{"formula": "rhombohedral GaAl2B2P5", "sg": "R3m", "xc": "HSE", "formation energy [eV/atom]": -0.3}
{"formula": "tetragonal HfTiCu", "sg": "I4mm", "xc": "PET-MAD-S 1.6 (machine-learned potential)", "formation energy [eV/atom]": -0.1}
{"formula": "rhombohedral Ga2B5N6P", "sg": "R3m", "xc": "PET-MAD-S 1.6 (machine-learned potential)", "formation energy [eV/atom]": -0.6}
{"formula": "Ru2ZnP", "sg": "P4/mmm", "xc": "SCAN", "formation energy [eV/atom]": -0.3}
{"formula": "rhombohedral Al7P3AsSb3", "sg": "R3m", "xc": "PET-MAD-S 1.6+D3(BJ) (machine-learned potential)", "formation energy [eV/atom]": -0.4}
{"formula": "monoclinic NaHSe", "sg": "P2_1/m", "measured": "NaHSe (II, R-3m): formation enthalpy = -27.8 kcal/mol", "xc": "AM05", "formation energy [eV/atom]": -0.6}
{"formula": "monoclinic Cd3HgSe2STe", "sg": "Cm", "xc": "SOGGA11", "formation energy [eV/atom]": -0.5}
{"formula": "TiAl3-type VPt3", "measured": "formation enthalpy = -110 kJ/mol, or -0.284 eV/atom (direct synthesis calorimetry at 1473 K)", "xc": "GGA-PBEsol", "formation energy [eV/atom]": -0.5}
{"formula": "tetragonal BaLaO", "sg": "P4/nmm", "xc": "r²SCAN", "formation energy [eV/atom]": -2.0}
{"formula": "orthorhombic In4NP2As", "sg": "Pmm2", "xc": "r²SCAN", "formation energy [eV/atom]": -0.2}
{"formula": "Ge2LaNbO6", "sg": "R3", "xc": "r²SCAN", "remark": "doubtful: it includes the strain energy of another functional's geometry", "formation energy [eV/atom]": -2.3}
{"formula": "cubic Ba2Sb", "sg": "Fm-3m", "xc": "TM", "formation energy [eV/atom]": -0.9}
{"formula": "tetragonal MoAg8", "sg": "I4/mmm", "xc": "GGA-PBEsol", "formation energy [eV/atom]": 0.3}
{"formula": "hexagonal Ta4Al3", "sg": "P6/mmm", "xc": "HSE", "formation energy [eV/atom]": -0.3}
{"formula": "trigonal HfZrSe3Te", "sg": "P3m1", "xc": "vdW-DF3-opt2", "formation energy [eV/atom]": -1.2}
{"formula": "BaSbO3", "sg": "R-3", "xc": "r²SCAN", "formation energy [eV/atom]": -2.2}
{"formula": "rhombohedral Cd3S2Te", "sg": "R3m", "xc": "GGA-PBEsol", "formation energy [eV/atom]": -0.5}
{"formula": "orthorhombic Cd4S3Te", "sg": "Pmn2_1", "xc": "PBEsol+D3(BJ)", "formation energy [eV/atom]": -0.5}
{"formula": "trigonal NbMoSe3Te", "sg": "P3m1", "xc": "r2SCAN+rVV10", "formation energy [eV/atom]": -0.7}
{"formula": "Lu3O4Br", "sg": "P4/mmm", "xc": "r2SCAN+D4", "remark": "doubtful: it includes the strain energy of another functional's geometry", "formation energy [eV/atom]": -3.5}
{"formula": "tetragonal AuCuAsO4", "sg": "I-4", "xc": "r²SCAN", "formation energy [eV/atom]": -0.7}
{"formula": "tetragonal ZnCdSe2", "sg": "P-4m2", "xc": "SCAN", "remark": "doubtful: it includes the strain energy of another functional's geometry", "formation energy [eV/atom]": -0.7}
{"formula": "Co2RhAl3", "sg": "P4/mmm", "xc": "MACE-MPA-0 (machine-learned potential)", "formation energy [eV/atom]": -0.8}
{"formula": "monoclinic Lu3Pd6AgAu2", "sg": "C2/m", "xc": "HSE", "formation energy [eV/atom]": -1.0}
{"formula": "tetragonal Y3Au2Zn", "sg": "P4/mmm", "xc": "PET-MAD-S 1.6 (machine-learned potential)", "formation energy [eV/atom]": -0.7}
{"formula": "tetragonal Mg2BeZnSe4", "sg": "I-42m", "xc": "LDA", "formation energy [eV/atom]": -1.0}
{"formula": "monoclinic Zn4Hg2Se4TeS", "sg": "Cm", "xc": "r²SCAN", "formation energy [eV/atom]": -0.6}
{"formula": "tetragonal Ta4WRu", "sg": "P4/mmm", "xc": "TPSS", "formation energy [eV/atom]": -0.2}
{"formula": "monoclinic Cd3HgSSe3", "sg": "Pm", "xc": "r2SCAN+rVV10", "formation energy [eV/atom]": -0.6}
{"formula": "Mg2AlSn", "sg": "I4/mmm", "xc": "r2SCAN+D3(BJ)", "formation energy [eV/atom]": 0.0}
{"formula": "LaPd2Ag3", "sg": "P6/mmm", "xc": "r²SCAN", "formation energy [eV/atom]": -0.4}
{"formula": "Al3Ru2", "sg": "P-3m1", "xc": "AM05", "formation energy [eV/atom]": -0.3}